Simulation summary

HSE06 + SOC predicts that electrons in the conduction band of IrSbTe (space group No. 198) has a thermopower S with 1e+18 carriers/cm³ at 900 K of -628 μV/K, a thermopower S with 1e+19 carriers/cm³ at 900 K of -453 μV/K, a thermopower S with 1e+20 carriers/cm³ at 900 K of -266 μV/K and a thermopower S with 1e+21 carriers/cm³ at 900 K of -141 μV/K.

r²SCAN+rVV10 predicts that elpasolite Cs2NaYBr6 (space group Fm-3m) has a theoretical E_g of 4.69 eV.

r²SCAN gives ScRuSbO6 (space group P42nm) a √⟨u_c²⟩ of Sc at 298 K of 0.059 Å, an rms displacement of Sc perpendicular to c at 298 K of 0.066 Å, a √⟨u_c²⟩ of Ru at 298 K of 0.047 Å, an rms displacement of Ru perpendicular to c at 298 K of 0.051 Å, a √⟨u_c²⟩ of Sb at 298 K of 0.049 Å and an rms displacement of Sb perpendicular to c at 298 K of 0.053 Å.

When BaTiO3 (Amm2) is measured, the highest zone-centre phonon is 532 cm⁻¹ (Raman scattering). r²SCAN gives BaTiO3 (space group Amm2) (remark: has imaginary modes; without LO-TO splitting) a highest phonon wavenumber at q = 0 (without LO–TO splitting) of 545 1/cm.

r²SCAN predicts that Ag3PdF7 (space group Cm) has a largest component of the Pockels tensor of 11.7 pm/V, a largest EO figure of merit n³r of 133 pm/V and a maximum electro-optic figure of merit n³r/ε (ε along the field) of 15.0 pm/V.

r²SCAN predicts that rhodium(III) oxide(II) has an averaged Rh self-IFC of 450 N/m and an averaged O self-IFC of 271 N/m.

HSE06 + SOC predicts that valence-band holes in Bi₂Cu₂O₂TeSe (space group No. 99) has a thermopower S with 1e+18 carriers/cm³ at 600 K of 12 μV/K, a thermopower S with 1e+19 carriers/cm³ at 600 K of 229 μV/K, a thermopower S with 1e+20 carriers/cm³ at 600 K of 280 μV/K and a thermopower S with 1e+21 carriers/cm³ at 600 K of 98 μV/K.

When CoTe6O13 (R-3) is measured, the formation enthalpy is -2213 kJ/mol (at 298 K, by acid-solution calorimetry). r²SCAN+U gives CoTe₆O₁₃ (space group No. 2) an E_form of -1.18 eV atom⁻¹.